Calculations on monoclinic HfVSeTe3 (Pm, no. 6) with optB86b-vdW yield a theoretical Eg of 0.00 eV.
With GLLB-SC, we obtain for Ruddlesden-Popper strontium orthostannate (I4/mmm, no. 139) (uniaxial strain ε = -3% along [110]) a theoretical Eg of 5.73 eV. As measured, unstrained Sr2SnO4 (Cmce) has an optical gap of 4.6 eV (roughly, at an unstated temperature, by optical absorption).
Calculations on cubic RhZn7 (Fm-3m, no. 225) with MACE-MPA-0 (machine-learned potential) yield a volume of 14.4 Å³/atom.
With GGA-PBEsol, we obtain for tetragonal Sr2RuMnO6 (P4/mcc, no. 124) (remark: doubtful) an energy relative to the ordered I4/m structure of -15.89 meV atom⁻¹.
Calculations on NaInGa4Se8 (P-42m) with GGA-PBEsol yield a mass density of 4.615 g cm⁻³, a nearest-neighbor distance averaged over all atoms of 2.468 Å, a unit-cell edge length a of 5.462 Å, a c-axis length of 12.65 Å and a mean distance d_avg of the 4 nearest atoms from the Na site of 2.859 Å.
With HSE, we obtain for tetragonal Sn3Pb3Se5Te (P4mm, no. 99) (remark: doubtful: the cells may differ in a second way, such as a distortion that only some of them made, so their differences needn't come from the stated change) a theoretical Eg of 0.60 eV.
With BEEF-vdW, we obtain for orthorhombic InAl3NAs3 (Pmm2, no. 25) a volume of 20.7 Å³/atom.
With optPBE-vdW, we obtain for body-centered tetragonal indium a volume of 28.3 Å³/atom. In the lab, In (I4/mmm) shows a volume of 26.14 Å³/atom (diffraction).
With rVV10, we obtain for monoclinic C2H6Cd (P2_1/c, no. 14) ([010]–[100] shear strain: +6.75%) an energy relative to the unstrained structure of 0.746 meV atom⁻¹ and a shear stress of 0.292 GPa.
Calculations on trigonal Ru7PtNi2 (P3m1, no. 156) with TM (remark: doubtful: it includes the strain energy of another functional's geometry) yield a formation enthalpy of 0.08 eV/atom.
With GGA-PBEsol, we obtain for orthorhombic HfSb (Cmcm, no. 63) a formation enthalpy of -0.60 eV/atom.
With r²SCAN, we obtain for hexagonal La3NiAl3Ge2 (P-62m, no. 189) a density of states N(E) averaged over approximately EF ± 0.2 eV of 0.542 states/eV per atom.
With PET-MAD-S 1.6 (machine-learned potential), we obtain for hexagonal Mg4Pd2GaAl (P-6m2, no. 187) a volume of 17.9 Å³/atom.
Calculations on monoclinic Pd3TaTeSe7 (Pm, no. 6) (uniaxial strain ε = -1.2% along [001]) with r²SCAN+D3(BJ) yield a theoretical Eg of 0.00 eV.
Calculations on orthorhombic Zr2Ga3 (Cmcm, no. 63) with GGA-PBEsol yield a lowest zone-centre optic mode frequency (negative when imaginary) of 39.88 1/cm.
With r²SCAN, we obtain for hexagonal Hf6VSb2 (P-62m, no. 189) (under 1.5 GPa pressure) a volume change of -1.198 %.
Calculations on tetragonal Al2TeS (P4/mmm, no. 123) with GGA-PBEsol yield a volume of 21.0 Å³/atom.
With GW (G0W0@r²SCAN), we obtain for monoclinic PdSiSe3 (C2/m, no. 12) (uniaxial strain ε = +2% along [100]) a theoretical Eg of 2.06 eV.
Calculations on orthorhombic Ir3Fe3Pt (Cmcm, no. 63) with MACE-MPA-0 (machine-learned potential) yield a B0 of 224 GPa.
Calculations on cubic KHgCl3 (Pm-3m, no. 221) with SevenNet-l3i5 (machine-learned potential) yield a B0 of 27 GPa.
Calculations on wurtzite ZnS (P63mc) with rVV10 yield a formation enthalpy of -0.91 eV/atom. Experiment gives ZnS (phase not stated) a formation enthalpy of -205.98 kJ/mol (298.15 K).
Calculations on monoclinic Al3BNP3 (Cm, no. 8) with r²SCAN yield a shortest bond length from B to its first coordination sphere of 1.619 Å and a longest center-to-vertex distance in the B coordination polyhedron of 1.619 Å.
Calculations on tetragonal Ga4SbSe3 (I4/mmm, no. 139) with mBEEF (remark: doubtful: it includes the strain energy of another functional's geometry) yield a formation enthalpy of -0.19 eV/atom.
Calculations on Sn2Se3Te (P-6m2) (on the lattice of Ti2Se3Te) with r²SCAN+rVV10 yield a density of states N(E) averaged over approximately EF ± 0.4 eV of 0.411 states/eV per atom.
Calculations on monoclinic Cu2MgSnS2Se2 (C2, no. 5) with HSE yield a theoretical Eg of 1.24 eV.
Calculations on Mg2LaPt (Cmcm) with r²SCAN yield a volume of 23.5 Å³/atom.
With GGA-PBEsol, we obtain for tetragonal Ge7Si (P-4m2, no. 115) (-0.8% biaxial strain parallel to (001)) a theoretical Eg of 0.16 eV.
Calculations on monoclinic Ba2SnTe3 (C2/c, no. 15) (-0.75% biaxial strain parallel to (001)) with HSE yield a longest center-to-vertex distance in the Ba coordination polyhedron of 3.516 Å and a strain perpendicular to the (001) plane of 0.489 %.
Calculations on monoclinic chromium monosilicide (CrSi) (P2_1/c, no. 14) ([100] axis strained by -3%, remaining dimensions unchanged) with MGGAC yield a density of states N(E) averaged over approximately EF ± 0.2 eV of 0.514 states/eV per atom.
Calculations on monoclinic GeCl3F3Si (C2/m, no. 12) with r²SCAN+rVV10+SOC yield an electron effective mass m* of 0.82 mₑ.
Calculations on trigonal TiCo2Si6 (P-3m1, no. 164) (-3% biaxial strain parallel to (11-20)) with TM yield a density of states N(E) averaged over approximately EF ± 0.2 eV of 0.355 states/eV per atom.
With HSE, we obtain for cubic MgHg3S4 (P-43m, no. 215) an electron effective mass m* of 0.13 mₑ.